Computed values

compound & symmetry & system & method & remark & result & lab value \\
\hline
CaMgSc4O8 & R3m & Ag substituting for Ca, 1 in 4 & hybrid DFT (HSE06) & - & calculated max. energy gap near EF 2.513 eV; calculated E_LUMO − E_HOMO 1.972 eV; cell spin magnetic moment 1 Bohr magnetons; largest local magnetic moment (spin contribution) 0.500 Bohr magnetons & - \\
AgNCO & No. 63 & neutral N vacancy (V_N), 32-atom simulation cell & DFT (LDA) & doubtful: the moment doesn't fit the electron count, so bands are partly filled on this k-mesh & calculated max. energy gap near EF 1.434 eV; calculated E_LUMO − E_HOMO 0.000 eV & undoped AgNCO (Cmcm): optical gap 4.0 eV (optical) \\
SnSb2Te4 & No. 166 & Sb-site Na (Na_Sb), 1 of 8 replaced & rVV10 & - & calculated max. energy gap near EF 0.383 eV; calculated E_LUMO − E_HOMO 0.000 eV & - \\
CdZn4S2Te3 & Cm & neutral S vacancy (next to 4 Zn), 30-atom cell & DFT-PBEsol & - & calculated max. energy gap near EF 0.829 eV; calculated E_LUMO − E_HOMO 0.829 eV & - \\
gadolinium thallium sulfide (GdTlS2) & No. 166 & - & hybrid DFT (HSE06) & - & calculated max. energy gap near EF 2.113 eV; calculated E_LUMO − E_HOMO 2.113 eV; largest local magnetic moment (spin contribution) 7.015 Bohr magnetons & - \\
K4Ta3NbO12 & Im-3m & neutral O vacancy (next to 2 Ta), 40-atom cell & hybrid DFT (HSE06) & - & calculated max. energy gap near EF 2.026 eV; calculated E_LUMO − E_HOMO 0.000 eV; cell spin magnetic moment 2 Bohr magnetons; largest local magnetic moment (spin contribution) 0.142 Bohr magnetons & - \\
MgHg2ZnS4 & P3m1 & Cd substituting for Hg (site 2 of 2), 5.56% Cd & hybrid DFT (HSE06) & - & calculated max. energy gap near EF 1.425 eV; calculated E_LUMO − E_HOMO 1.425 eV & - \\
Na4Au2AsSb & Amm2 & neutral Sb vacancy, 32-atom cell & DFT (r2SCAN) & - & calculated max. energy gap near EF 0.604 eV; calculated E_LUMO − E_HOMO 0.000 eV & - \\
magnesium cadmium tin oxide (MgCd2Sn3O6) & No. 1 & - & MVS & - & calculated max. energy gap near EF 2.422 eV; calculated E_LUMO − E_HOMO 2.422 eV & - \\
ZnSr2O2I2 & - & O-site N (N_O) in a sheet, 1 of 8 replaced & HSEsol & doubtful & calculated max. energy gap near EF 1.737 eV; cell spin magnetic moment 1 Bohr magnetons; largest local magnetic moment (spin contribution) 0.254 Bohr magnetons & - \\
OsCd2C6N6 & P-31m & - & DD-r²SCANH & - & calculated max. energy gap near EF 4.909 eV; calculated E_LUMO − E_HOMO 4.909 eV & - \\
barium titanium manganese oxide (Ba3Ti2MnO9) & No. 164 & neutral Li interstitial (Li_i), 45-atom simulation cell & DD-RSH-CAM & doubtful & calculated max. energy gap near EF 3.518 eV & - \\
LiNbO3-type SnZnO3 & - & - & B3LYP & - & calculated max. energy gap near EF 3.397 eV; calculated E_LUMO − E_HOMO 3.397 eV & band gap 3.4 eV \\
GaAl6P6As & R3m & neutral P vacancy (site 2 of 6), 42-atom cell & optB86b-vdW & doubtful & calculated max. energy gap near EF 0.412 eV & - \\
Zn3HgSTe3 & No. 156 & - & PBE0 & - & calculated max. energy gap near EF 1.136 eV; calculated E_LUMO − E_HOMO 1.136 eV & - \\
Al3Ga2P4Sb & No. 44 & P-site S (S_P) (site 3 of 4), 1 of 12 replaced & r²SCAN+D3(BJ) & - & calculated max. energy gap near EF 0.845 eV; calculated E_LUMO − E_HOMO 0.000 eV & - \\
indium aluminum arsenide (In5Al3As8) & No. 8 & Al-site Zn (Zn_Al) (site 2 of 3), 1 of 6 replaced & hybrid DFT (HSE06) & - & calculated max. energy gap near EF 1.006 eV; calculated E_LUMO − E_HOMO 0.000 eV & - \\
monoclinic As2Se3 & - & - & HSE06+D3(BJ) & - & calculated max. energy gap near EF 1.736 eV; calculated E_LUMO − E_HOMO 1.736 eV & optical gap 2.0 eV (monoclinic, single crystal, 10 K, direct-transition fit to absorption edge) \\
Mg3ZnSe4 & P-43m & - & hybrid DFT (HSE06) & - & calculated max. energy gap near EF 3.206 eV; calculated E_LUMO − E_HOMO 3.206 eV & - \\
SiP2O7 & No. 14 & neutral O vacancy (V_O) (site 3 of 4), 40-atom simulation cell & hybrid DFT (HSE06) & - & calculated max. energy gap near EF 5.820 eV; calculated E_LUMO − E_HOMO 5.820 eV & - \\
Zr2Sn3S5Se5 & P3m1 & Br substituting for Se (site 5 of 5), 1 in 15 & HSE06+D3(BJ) & doubtful: the moment doesn't fit the electron count, so bands are partly filled on this k-mesh & calculated max. energy gap near EF 1.023 eV; calculated E_LUMO − E_HOMO 0.000 eV; cell spin magnetic moment 0.500 Bohr magnetons; largest local magnetic moment (spin contribution) 0.101 Bohr magnetons & - \\
CaGeO3 perovskite & Pnma & V substituting for Ge, 1 in 8 & hybrid DFT (HSE06) & - & calculated max. energy gap near EF 2.962 eV; calculated E_LUMO − E_HOMO 2.962 eV; cell spin magnetic moment 1 Bohr magnetons; largest local magnetic moment (spin contribution) 0.835 Bohr magnetons & - \\
Th2S3-type Ti2O3 & Pnma & Hf substituting for Ti (site 2 of 2), 1 in 16 & HISS & - & calculated max. energy gap near EF 0.995 eV; calculated E_LUMO − E_HOMO 0.995 eV & undoped Ti2O3 (corundum, R-3c): band gap 0.1 eV (approximate, low-temperature insulating phase) \\
MgPb2Se3 & P-3m1 & - & DFT (r2SCAN) & - & calculated max. energy gap near EF 0.502 eV; calculated E_LUMO − E_HOMO 0.502 eV & - \\
Zn4SeTe3 & P-43m & In substituting for Zn, 1 in 16 & DFT (r2SCAN) & - & calculated max. energy gap near EF 1.248 eV; calculated E_LUMO − E_HOMO 0.000 eV & - \\
Al2GaP2As & No. 119 & Al-site Pb (Pb_Al), 25% Pb-doped & DFT (r2SCAN) & - & calculated max. energy gap near EF 0.599 eV; calculated E_LUMO − E_HOMO 0.000 eV & - \\
calcium indium chloride (CaInCl3) & No. 63 & - & r²SCAN+rVV10 & - & calculated max. energy gap near EF 3.630 eV; calculated E_LUMO − E_HOMO 3.630 eV & - \\
potassium platinum bromide (K2PtBr4) & No. 123 & Br-site S (S_Br), 1 of 16 replaced & hybrid DFT (HSE06) & - & calculated max. energy gap near EF 1.530 eV; calculated E_LUMO − E_HOMO 1.530 eV; cell spin magnetic moment 1 Bohr magnetons & - \\
orthorhombic perovskite ZnGeO3 & - & Zn-site P (P_Zn), 12.5% P-doped & hybrid DFT (HSE06) & - & calculated max. energy gap near EF 1.753 eV; calculated E_LUMO − E_HOMO 0.000 eV & - \\
strontium iron oxide (Sr2FeO3) & No. 71 & - & hybrid DFT (HSE06) & - & calculated max. energy gap near EF 1.604 eV; calculated E_LUMO − E_HOMO 1.604 eV; largest local magnetic moment (spin contribution) 3.533 Bohr magnetons & Sr2FeO3 (phase not stated): ordered moment 3.1 μB (for Fe) \\
Rb2Pt3S4 & Fmmm & neutral S interstitial, 36-atom cell & RS-DDH & - & calculated max. energy gap near EF 2.564 eV; calculated E_LUMO − E_HOMO 2.564 eV & - \\
double perovskite RuLa2NaO6 & - & - & GAM & not the ground state & calculated max. energy gap near EF 0.813 eV; calculated E_LUMO − E_HOMO 0.813 eV & - \\